Calculated properties

| compound | space group | system | theory | remark | result | experimental value |
|---|---|---|---|---|---|---|
| Sr5V2Cr3O14 | P1, no. 1 | - | PBE+U | - | net magnetization 0.08 Bohr magnetons per atom | - |
| TaNbN2 | P-6 | - | PBE | - | unit-cell edge length a 5.236 Å; lattice parameter c 5.830 Å; ρ 10.86 g/cc; average distance from each atom to its closest neighbor 2.096 Å | - |
| Ta3Mo5 | Pmmm | +3% biaxial strain in the (010) plane, other dimensions held | r2SCAN | - | calculated band gap Eg 0.00 eV | - |
| Tm3Nd9Fe2Bi4 | Pm, no. 6 | - | PBE | - | unit-cell edge length a 8.627 Å; lattice constant b 4.178 Å; lattice parameter c 14.87 Å; angle β between the conventional lattice vectors a and c 90.10 ° | - |
| Hf4ZrSe10 | P-3m1, no. 164 | -0.8% equibiaxial strain in (0001) | SevenNet-l3i5+D3(BJ) (machine-learned potential) | - | volume 24.3 Å³ per atom | - |
| Cs2PtC2 | P-3m1, no. 164 | - | GW (G0W0@LDA) | - | calculated band gap Eg 1.91 eV | - |
| Ga2AlNAs2 | Pm, no. 6 | - | MACE-MPA-0 (machine-learned potential) | - | volume 18.8 Å³ per atom | - |
| 4H-silicon carbide | - | - | PBE0@PBE | - | calculated band gap Eg 3.84 eV | band gap = 3.2 eV (4H, 298 K) |
| MgCdSSe | P3m1, no. 156 | - | vdW-DF-cx | - | volume 26.0 Å³ per atom | - |
| wurtzite indium arsenide | P6_3mc, no. 186 | - | LDA | doubtful | shear modulus (VRH average) 25.52 GPa; aggregate Young's modulus Y (VRH) 66.98 GPa; elastic stiffness coefficient c11 95.11 GPa; elastic stiffness coefficient c12 48.64 GPa; elastic stiffness coefficient c13 32.84 GPa; elastic stiffness coefficient c33 116.1 GPa | InAs (F-43m): shear modulus = 28 GPa, Young's modulus = 76 GPa (polycrystal) |
| LaIn3 | Pm-3m | - | PBE | - | ν_VRH 0.265; aggregate compressional wave velocity VP 3.457 km/s; transverse acoustic velocity vT in polycrystalline form 1.954 km/s; Debye temperature from elastic constants 214.2 K | Debye temperature = 170 K (AuCu3 type, calorimetric, fit to heat capacity over 7-300 K) |
| NbMoS2Se2 | P3m1, no. 156 | - | GFN1-xTB (tight binding) | - | mean density of states in a window of roughly ±0.2 eV centred on EF 0.779 states/eV per atom | - |
| HfZr2Ti3N6 | C2/m, no. 12 | -0.5% equibiaxial strain in (001) | PBEsol | - | mean density of states in a window of roughly ±0.4 eV centred on EF 0.411 states/eV per atom; E_strained − E_unstrained 1.057 meV per atom; mean in-plane normal stress in the tension-positive convention -2.979 GPa | - |
| Mg2LiSc3In2 | P-4m2, no. 115 | - | PBE | - | volume 21.9 Å³ per atom | - |
| GaBP2 | R3m, no. 160 | (0001) biaxial strain, ε∥ = +1.6%, ε⊥ = 0 | HSE06@PBE | - | calculated band gap Eg 1.38 eV | - |
| Cs6ZnSnS6 | Cm, no. 8 | - | PBE | - | electron effective mass 0.46 mₑ | - |
| NaCl-type yttrium antimonide | - | - | PBE | - | volume 29.7 Å³ per atom | volume = 29.28 Å³/atom (diffraction) |
| Ta2O5 (tantalum pentoxide) | Cmmm, no. 65 | under uniaxial strain of +1.5% in the [010] direction | SevenNet-0 (machine-learned potential) | - | volume 14.2 Å³ per atom | unstrained Ta2O5 (Pmmm): volume = 12.73 Å³/atom (diffraction) |
| PbZn2PSb | P4mm | at 4 GPa | MACE-MPA-0 (machine-learned potential) | - | volume 24.0 Å³ per atom | - |
| Pb2ZrSnO6 | P4mm, no. 99 | under uniaxial strain of -3.6% in the [001] direction | PBEsol | - | electron effective mass 0.32 mₑ | - |
| TiNiSi2 | Pmn2_1, no. 31 | - | PBEsol | - | mean density of states in a window of roughly ±0.2 eV centred on EF 0.381 states/eV per atom | - |
| Li4Cl3Br | Cmmm, no. 65 | under uniaxial strain of -2% in the [100] direction | PBE | - | E_strained − E_unstrained 1.463 meV per atom; uniaxial stress σ (positive in tension) -1.092 GPa | - |
| SrRuO3 | Pnma | -3% uniaxial strain along [001] | PBE | - | mean density of states in a window of roughly ±0.4 eV centred on EF 0.830 states/eV per atom | - |
| Zn2SSe | P3m1, no. 156 | -1.5% equibiaxial strain in (0001) | revPBE+D3 | - | calculated band gap Eg 1.71 eV | - |
| In5Sn7 | I4mm, no. 107 | - | PET-MAD-S 1.6 (machine-learned potential) | - | volume 29.5 Å³ per atom | - |
| GaAl7N8 | P3m1, no. 156 | - | LAK | - | harmonic average of the effective mass of holes over crystal directions 0.812 mₑ | - |
| monoclinic tantalum ditelluride | C2/m, no. 12 | +2% [100] uniaxial strain, lateral dimensions fixed | PBE+D3(BJ) | - | average distance from each atom to its closest neighbor 2.744 Å; d_min(Ta–first shell) 2.674 Å; longest Ta–neighbour distance in the first coordination sphere 2.899 Å | - |
| GeInSbTe4 | - | atomically thin sheet | PBEsol | doubtful | ionization energy 5.30 eV | - |
| Sb2S3 (antimony trisulfide) | R-3m, no. 166 | -0.5% equibiaxial strain in (0001) | rVV10 | - | E_strained − E_unstrained 0.401 meV per atom; mean in-plane normal stress in the tension-positive convention -0.515 GPa | - |
| Ta5NbN3 | Cm, no. 8 | - | LDA | - | mean density of states in a window of roughly ±0.2 eV centred on EF 0.354 states/eV per atom | - |
| In4AsN3 | P-43m, no. 215 | under uniaxial strain of +1.5% in the [001] direction | PBE | - | volume 19.0 Å³ per atom | - |
| CdCo3O4 | Pm-3m | - | revPBE | not the ground state | mean density of states in a window of roughly ±0.2 eV centred on EF 1.634 states/eV per atom; spin polarisation in the vicinity of the Fermi level -98.59 %; largest local spin magnetic moment μ_spin 2.641 Bohr magnetons | - |